compound	symmetry	system	functional	remark	computed widest gap near the Fermi level [eV]	computed gap between filled and empty levels [eV]	experimental value
copper indium gallium selenide CuInGa₄Se₈	P-42m	-	r2SCAN	-	0.687	0.687	-
NiWO4	P2/c	H substituting for O (next to 1 Ni and 2 W), 6.25% H	PBEsol	not the ground state	0.343	0.000	undoped NiWO4 (monoclinic wolframite, P2/c): band gap 3.0 eV (powder, 300 K, optical absorption)